DFT results

| formula | space group | theory | largest site-resolved magnetic moment [μB] | Js [T] | absolute value of the spin polarization at EF [%] | energy gain of the FM state over the most stable alternative spin configuration [meV per magnetic atom] | experiment |
|---|---|---|---|---|---|---|---|
| Ni3Y | #160 | r2SCAN | 0.63 | 0.13 | 56 | 34.5 | Ni3Y (R-3m): ordered moment 0.057 μB (for Ni, neutron diffraction), saturation moment per atom 0.03 μB (magnetic measurement) |